Simulation summary

Formula & Space group & Functional & Result & experiment \\
\hline
Fr2O3Sn & Cmcm & DFT-r2SCAN & CBM effective mass 0.30 m_e & - \\
CoPdPt2 & R3m & DFT-r2SCAN & unsigned on-site spin magnetic moment (Co, w/ SOC) 2.27 Bohr magnetons; unsigned on-site spin magnetic moment (Pd, w/ SOC) 0.33 Bohr magnetons; unsigned on-site spin magnetic moment (Pt, w/ SOC) 0.36 Bohr magnetons; total spin magnetization with SOC 3.17 μB per formula unit & - \\
Bi2O6W & P42/mnm & DFT-r2SCAN & atomic volume 14.6 Å3/atom & Bi2O6W (Pca21): volume 13.53 Å³/atom (296 K, diffraction) \\
C28H18Cl6 & P-1 & DFT-r2SCAN & r2SCAN band gap without spin-orbit coupling 3.76 eV & - \\
Al2CaZn3 & Cmcm & DFT-r2SCAN & elastic tensor component C44 14.9 GPa; elastic tensor component C55 36.1 GPa; elastic tensor component C66 66.3 GPa & - \\
YCuAs2 & I4/mmm & DFT-r2SCAN & mean interband ε″ (800–2500 nm) 14 & - \\
C20H16O2 & P-1 & DFT-HSE06 & computed smallest valence-to-conduction band separation at the same k-point 2.93 eV; computed Eg (with SOC) 2.93 eV & - \\
Ga3Mg3Sc2 & Pm & DFT-r2SCAN & ε2 at 0.5 eV excluding the intraband (Drude) term 58; ε2 at 0.75 eV excluding the intraband (Drude) term 36; ε2 at 1 eV excluding the intraband (Drude) term 40; ε2 at 1.25 eV excluding the intraband (Drude) term 34; ε2 at 1.5 eV excluding the intraband (Drude) term 27; ε2 at 2 eV excluding the intraband (Drude) term 24 & - \\